We ran DFT (r2SCAN) on zinc aluminum telluride in I4̄ and found that its κL along the highest-κ direction at room temperature (r2SCAN, BTE) is 6.56 W/mK.

When Cd2ZnSe3 in Cc (temperature: 300, grain: 20) is calculated with DFT (r2SCAN), the κL along the highest-κ direction at room temperature (r2SCAN, BTE) is 4.91 W/mK, the isotopically pure average lattice thermal conductivity at room temperature (r2SCAN, BTE) is 4.61 W/mK, the proportion of heat-carrying phonon scattering due to four-phonon interactions in an r2SCAN BTE calculation at room temperature is 18.1 %, the phonon mean-free-path at a normalised accumulated thermal conductivity of 0.5 at room temperature (Peierls–Boltzmann equation, r²SCAN) is 137.7 nm, the aa component of the lattice thermal conductivity tensor at room temperature (BTE with r2SCAN force constants) is 4.83 W/mK and the component of the lattice thermal conductivity tensor along b at room temperature (DFT-r2SCAN, BTE) is 4.43 W/mK. As measured, Cd2ZnSe3 (alloy, P63mc) has a thermal conductivity of 2.449 W/(m K) (295 K, photopyroelectric diffusivity and effusivity).

When lead tetraborate in Pmn2₁ is calculated with r2SCAN+rVV10, the κL along the highest-κ direction at room temperature (r2SCAN, BTE) is 11.74 W/mK.

We ran DFT (r2SCAN) on Sc₂SnTe₄ in C2/m and found that its κL along the highest-κ direction at room temperature (r2SCAN, BTE) is 1.40 W/mK and its fraction of bulk lattice thermal conductivity retained at a grain size of 50 nm at room temperature (r2SCAN) is 71.2 %.